DFT results

(010) Ti₃Zr₂Si₄ surface (space group #14), 13.5 Å film by r2SCAN -> work function Φ 3.23 eV
(110) Mn₃P surface (space group #82), 12.4 Å film by r2SCAN (remark: doubtful) -> work function Φ 3.75 eV
(010) Co₂Sc₃Si₄ surface (space group #12), 5.8 Å film by PBEsol -> work function Φ 4.24 eV
(001) ordered Zr₀.₅Ti₀.₅Sb surface (space group #4), 11.0 Å film by MS-PBEl -> work function Φ 3.78 eV
(100) iridium monosilicide surface (space group #14), 4.2 Å film by PBEsol -> work function Φ 5.22 eV; vs expt.: IrSi (Pnma): work function 5.08 eV (photoemission in UHV)
MnNiSn (space group P63/mmc), (11-20) surface, 4.3 Å film by r2SCAN+rVV10 -> work function Φ 4.51 eV
(110) AgPd₄Ca₅ surface (space group #123), 7.4 Å film by HSE06 -> work function Φ 3.18 eV
(010) Ga₅AgCa₆ surface (space group #65), 15.3 Å film by LDA (remark: doubtful: the cells may differ in a second way, such as a distortion that only some of them made, so their differences needn't come from the stated change) -> work function Φ 3.27 eV
(11-20) Ru₃Cr surface (space group #187), 6.7 Å film by HSE06 -> work function Φ 4.42 eV
Mo₄Zr, (100) slab, about 7 Å thick ({210} on the underlying cubic axes), with Cr for the outermost Mo by optPBE-vdW -> work function Φ 4.59 eV
(100) ZnNi₂Mn surface (space group #139), 3.7 Å film by HSE12s (remark: doubtful) -> work function Φ 3.97 eV
(10-11) Pt₄Rh surface (space group #166), 4.8 Å film by r2SCAN -> work function Φ 5.66 eV